| Compound | Space group | Case | experimental value | Method | Atomic volume [Å³ per atom] |
|---|---|---|---|---|---|
| rocksalt LaN | - | - | volume = 18.62 Å³/atom (diffraction) | MS-B86bl | 18.6 |
| Sn$_5$Si$_3$ | P$\bar{4}$m2, No. 115 | - | - | MACE-MPA-0 (machine-learned potential) | 29.0 |
| RhCoRu2Ni2 | Cm | at 8 GPa | - | MACE-MPA-0 (machine-learned potential) | 12.2 |
| Ba$_2$LuBiO$_6$ | P4/mmm, No. 123 | ordered, space group P4/mmm, 67% unlike pairs | - | MACE-MPA-0 (machine-learned potential) | 16.0 |
| InGa$_2$AlP$_4$ | I$\bar{4}$, No. 82 | - | - | GFN1-xTB (tight binding) | 22.8 |
| Nb$_5$Cr | Cmmm, No. 65 | ε$_{biax}$ = -1% in the (001) plane | - | DFT-PBEsol | 16.3 |
| ZrTi$_2$VC$_4$ | C2/m, No. 12 | ε$_{biax}$ = -1.2% in the (001) plane | - | GFN1-xTB (tight binding) | 9.7 |
| orthorhombic-I ZrO2 | Pbca | - | ZrO2 (P21/c): volume = 11.72 Å³/atom (diffraction) | DFT-PBEsol | 11.2 |
| HfNb2P | Cmcm | at 20 GPa | - | BEEF-vdW | 15.9 |
| ZrB$_{12}$ | Fm$\bar{3}$m, No. 225 | - | volume = 7.82 Å³/atom (293 K, diffraction) | DFT-PBEsol | 7.7 |
| Sc$_4$SbS$_3$ | Pmm2, No. 25 | - | - | DFT-HSE06 | 19.9 |
| Ti$_5$WMn$_4$ | P4/mmm, No. 123 | external pressure of 4 GPa | - | DFT-r2SCAN | 13.3 |
| Ti3TaAl2C2 | P3m1 | - | - | PET-OMAD-S (machine-learned potential) | 13.7 |
| TiZrCN | R3m | - | - | PET-OMAD-S (machine-learned potential) | 10.9 |
| Ag$_2$BiGaSe$_4$ | P1, No. 1 | P1 configuration | - | DFT-r2SCAN | 22.6 |
| WTiSi$_2$ | Pmn2$_1$, No. 31 | - | - | DFT-r2SCAN | 14.4 |
| C$_2$N$_2$Se | Cmce, No. 64 | external pressure of 8 GPa | C2N2Se (Pbca) at ambient pressure: volume = 20.38 Å³/atom (diffraction) | rVV10 | 15.2 |
| VH$_4$ | Cccm, No. 66 | - | - | rev-vdW-DF2 | 5.5 |
| Cd$_3$SbCl$_3$ | Pm, No. 6 | - | - | DFT-r2SCAN | 33.3 |
| Cs$_2$Rb$_2$KCuAs$_2$ | R$\bar{3}$m, No. 166 | - | - | DFT-PBEsol | 34.7 |
| Cd$_2$GeSiN$_4$ | I$\bar{4}$2m, No. 121 | - | - | DFT-r2SCAN | 12.4 |
| TiHfN$_2$ | R$\bar{3}$m, No. 166 | - | - | PET-OMat-S (machine-learned potential) | 10.7 |
| TiCo$_4$Al$_5$ | P4/mmm, No. 123 | - | - | DFT-PBEsol | 12.1 |
| InGaN$_2$ | P$\bar{3}$m1, No. 164 | - | - | DFT-r2SCAN | 13.1 |